Calculated properties

InGaTe<sub>2</sub>, free-standing 2D crystal by PBE (remark: doubtful) → E<sub>vac</sub> − E<sub>VBM</sub> 5.1 eV
GaBP<sub>2</sub> (P3m1), (11-20) facet, 7.1 Å thick by WC → E<sub>vac</sub> − E<sub>VBM</sub> 5.1 eV
PbSO3 (P21/m), (010) surface, 8.1 Å film by LDA → E<sub>vac</sub> − E<sub>VBM</sub> 5.9 eV
GaAlP<sub>2</sub> (P3m1), (11-20) facet, 3.9 Å thick by PBEsol → E<sub>vac</sub> − E<sub>VBM</sub> 5.8 eV
Na<sub>4</sub>H<sub>3</sub>F (P4/mmm), (110) facet, 4.7 Å thick by PBEsol → E<sub>vac</sub> − E<sub>VBM</sub> 4.2 eV
tetragonal ZrO<sub>2</sub>, (100) facet, 9.0 Å thick by PBEsol → E<sub>vac</sub> − E<sub>VBM</sub> 5.2 eV
zinc-blende ZnSe (F-43m), (110) surface, 6.1 Å film by LDA → E<sub>vac</sub> − E<sub>VBM</sub> 5.9 eV [experiment: ionisation energy = 6.82 eV ((110) face, photothreshold)]
VBr3 (R-3), sheet, 2 layers by HSE06 → E<sub>vac</sub> − E<sub>VBM</sub> 7.3 eV
CdZnCl4 (C2/m), sheet, 1 layer by r²SCAN → E<sub>vac</sub> − E<sub>VBM</sub> 8.2 eV
α-GeSe, free-standing 2D crystal, 1L by PBE0@PBE → E<sub>vac</sub> − E<sub>VBM</sub> 5.1 eV [experiment: GeSe (orthorhombic layered, Pnma): ionisation energy = 5.48 eV (XPS)]
wurtzite HgTe, (10-10) facet, 8.0 Å thick by revPBE → E<sub>vac</sub> − E<sub>VBM</sub> 4.8 eV [experiment: HgTe (F-43m): ionisation energy = 5.5 eV (photoelectric threshold)]
GaAl<sub>2</sub>P<sub>3</sub> (Imm2), (010) facet, 17.4 Å thick by LDA → E<sub>vac</sub> − E<sub>VBM</sub> 5.6 eV
wurtzite MgO (P63mc), (10-10) surface, 8.6 Å film by HSE06 → E<sub>vac</sub> − E<sub>VBM</sub> 6.6 eV [experiment: MgO (Fm-3m): ionisation energy = 6.7 eV (MIES)]
stishovite (SiO<sub>2</sub>), (001) facet, 6.7 Å thick by PBE → E<sub>vac</sub> − E<sub>VBM</sub> 6.8 eV [experiment: SiO2 (amorphous): ionisation energy = 9.4 eV]
MoSeTe (R3m), free-standing 2D crystal, 3 layers thick by HSE06@PBE (remark: doubtful) → E<sub>vac</sub> − E<sub>VBM</sub> 5.6 eV
GeBi<sub>2</sub>Te<sub>4</sub> (R-3m), free-standing 2D crystal, 2 layers thick by rev-vdW-DF2 → E<sub>vac</sub> − E<sub>VBM</sub> 5.0 eV